PBE+D3(BJ) gives a (110) thin film of aluminum arsenide (thickness ~14 Å, P replacing the outermost As atoms) an ionization energy of 5.35 eV. HSE06@PBE gives the (100) face of barium metatantalate [Pbam, no. 55] (12.2 Å slab) an ionization energy of 7.05 eV. PBE gives the (11-20) surface of ferroelectric LiNbO3 [R3c] (10.3 Å film) an ionization energy of 6.93 eV. PBEsol predicts that a sheet of AlPN2 has an ionization energy of 6.03 eV. PBE gives the (100) face of strontium magnesium tungstate [I4/m, no. 87] (11.1 Å slab) an ionization energy of 5.46 eV. As measured, SnO2 (P42/mnm) has an ionisation energy of 7.9 eV. PBEsol predicts that the (100) face of alpha-PbO2-type tin dioxide (7.1 Å slab) has an ionization energy of 7.99 eV. r2SCAN+D3(BJ)-ATM predicts that a two-dimensional structure of arsenic tritelluride [C2/m, no. 12] (thickness of 2 layers) has an ionization energy of 4.84 eV. r2SCAN+rVV10 predicts that a two-dimensional structure of α-hafnium nitride bromide (layer count 1) has an ionization energy of 6.39 eV. In experiments on the (110) surface of TiO2 (P42/mnm), the ionisation energy is 8.2 eV ((110) face). HSE06 gives the (110) face of rutile titanium dioxide [P4₂/mnm, no. 136] (12.9 Å slab) an ionization energy of 8.51 eV. LDA gives the (100) face of hafnia [Pca2₁, no. 29] (13.2 Å slab) an ionization energy of 7.25 eV. PBE predicts that the (10-10) face of 2H-silicon carbide [P6₃mc, no. 186] (10.7-Å-thick slab passivated with hydrogen) has an ionization energy of 4.94 eV. PBE predicts that the (10-10) face of Bi1 Ga1 I1 In1 [P6₃mc, no. 186] (4.4 Å slab) has an ionization energy of 5.00 eV. PBE+D3 gives the (010) surface of BiSbSeTe2 [Cm] (6.4 Å film) an ionization energy of 4.37 eV. PBEsol predicts that the (10-10) surface of In5GaN6 [P31m] (5.2 Å film) has an ionization energy of 5.11 eV. In experiments on NaI (Fm-3m), the ionisation energy is 7.3 eV (photoemission threshold). PBEsol gives the (110) surface of NaI [Fm-3m] (11.3 Å film) an ionization energy of 5.56 eV. PBE gives the (010) face of Al1 As1 Ga2 Sb2 [Imm2, no. 44] (8.5 Å slab) an ionization energy of 4.64 eV. PBE gives the (11-20) face of C4 Si3 V1 [P3m1, no. 156] (7.8 Å slab) an ionization energy of 4.51 eV. As measured, SnS2 (P-3m1) has an ionisation energy of 6.44 eV (single crystal, 300 K, slight surface contamination, possible band bending, XPS). HSEsol predicts that a sheet of 2H-SnS2 [P-3m1] (1 layer) has an ionization energy of 7.39 eV. WC predicts that the (11-20) surface of Mg2Zn3S5 [R3m] (3.9 Å film) has an ionization energy of 6.40 eV. optB86b-vdW predicts that the (001) face of B-tantala (8.0 Å slab) has an ionization energy of 8.48 eV. PBE0@PBE predicts that the (010) face of Al1 As3 Ga1 In1 [Imm2, no. 44] (8.2 Å slab) has an ionization energy of 5.75 eV. In the lab, GaS (P63/mmc) shows an ionisation energy of 6.5 eV. optB86b-vdW gives a two-dimensional structure of β-gallium(II) sulfide [P6₃/mmc, no. 194] (thickness of 3 layers) an ionization energy of 5.98 eV. In the lab, ZrS2 (P-3m1) shows an ionisation energy of 6.9 eV (single crystal, (001) face, photoemission threshold). PBE+D3(BJ) gives a two-dimensional structure of zirconium disulfide [P6₃mc, no. 186] (thickness of 3 layers) (remark: doubtful) an ionization energy of 6.30 eV. PBEsol predicts that the (001) face of Mo1 N2 O2 Ti1 [C2/m, no. 12] (18.9 Å slab) has an ionization energy of 6.43 eV.